Simulation summary

Au2HgSiSe3Te (space group Cm), on the lattice of Ag2HgSiSe3Te | DFT-PBEsol | density of states within about 0.2 eV of the Fermi energy: 0.067 states/eV per atom
TiC (space group P63/mmc) | MEAM (force field) | B0: 240 GPa [experiment: TiC (Fm-3m): bulk modulus 240 GPa]
Mn2CuIn (space group F-43m) | DFT-PBEsol | V/N: 14.2 Å³ per atom
Sr3LiPd3 (space group Cmcm) | DFT-r2SCAN | density of states within about 0.4 eV of the Fermi energy: 0.403 states/eV per atom
Ni2CoAl5 (space group Imm2) | DFT-PBEsol | density of states within about 0.2 eV of the Fermi energy: 0.350 states/eV per atom
CaIn2I4 (space group C2/m) | DFT-PBEsol (remark: without LO-TO splitting) | maximum zone-center phonon frequency (no LO-TO splitting): 183 cm^-1
Ge2Hg2STe3 (space group P4/mmm) | DFT (LDA) | density of states within about 0.2 eV of the Fermi energy: 0.309 states/eV per atom
Hf4FeCuP2 (space group Pm), +2% uniaxial strain along [001] | DFT-PBEsol | density of states within about 0.2 eV of the Fermi energy: 0.622 states/eV per atom | E_strain: 3.163 meV/atom | axial stress under uniaxial loading (tensile positive): 3.564 GPa